* Hf₅NbS₈ (Pm, monoclinic): r2SCAN meta-GGA (remark: the magnetic order is undecided) largest atomic moment 0.15 μB, magnetisation 0.01 T, size of the spin polarisation at Fermi level 20 %, lead of parallel spins over the best other order 4 meV per magnetic atom
* ScNiPt6 (Fm-3m): r2SCAN meta-GGA (remark: the magnetic order is undecided) largest atomic moment 1.14 μB, magnetisation 0.19 T, size of the spin polarisation at Fermi level 9 %, lead of parallel spins over the best other order 0.0 meV per magnetic atom
* Ti₄NbOs (C2/m, monoclinic): r2SCAN meta-GGA (remark: the magnetic order is undecided) largest atomic moment 0.09 μB, magnetisation 0.03 T, size of the spin polarisation at Fermi level 3 %, lead of parallel spins over the best other order 0.0 meV per magnetic atom
* Cu2NiSn3S8 (R-3m): r2SCAN+rVV10 largest atomic moment 1.40 μB, magnetisation 0.00 T, lead of parallel spins over the best other order -27 meV per magnetic atom
* Ba₃Ir₂O₉ (R3̄c, rhombohedral): r2SCAN meta-GGA largest atomic moment 0.95 μB, magnetisation 0.00 T, lead of parallel spins over the best other order -80 meV per magnetic atom
* Fe₂Ni₂S (I4/m, tetragonal): r2SCAN meta-GGA largest atomic moment 3.27 μB, magnetisation 1.25 T, size of the spin polarisation at Fermi level 6 %, lead of parallel spins over the best other order 33 meV per magnetic atom
* RbLa₂O₂ (I4/mmm, tetragonal): r2SCAN+rVV10 (remark: the magnetic order is undecided) largest atomic moment 0.07 μB, magnetisation 0.06 T, size of the spin polarisation at Fermi level 85 %
* AuTi₁₅O₃₂ (P1̄, triclinic): r2SCAN meta-GGA largest atomic moment 0.36 μB, magnetisation 0.00 T, lead of parallel spins over the best other order -3 meV per magnetic atom
* Ca₃GdAgPd₁₁O₁₆ (Cm, monoclinic): r2SCAN meta-GGA (remark: the magnetic order is undecided) largest atomic moment 6.90 μB, magnetisation 0.21 T, lead of parallel spins over the best other order -4 meV per magnetic atom
* Cs₂Ni₂C₆O₁₅ (P3̄1c, trigonal): r2SCAN+U largest atomic moment 1.74 μB, magnetisation 0.00 T, lead of parallel spins over the best other order -8.4 meV per magnetic atom
* SrTcO3 (Pnma): HSE06 hybrid DFT largest atomic moment 1.61 μB, magnetisation 0.00 T, lead of parallel spins over the best other order -298 meV per magnetic atom [expt.: ordered moment = 1.9 μB (perovskite, powder, for Tc, earlier experiment)]
* Ni₃Zn (Pm3̄m, cubic): r2SCAN meta-GGA largest atomic moment 0.54 μB, magnetisation 0.39 T, size of the spin polarisation at Fermi level 57 %, lead of parallel spins over the best other order 49.4 meV per magnetic atom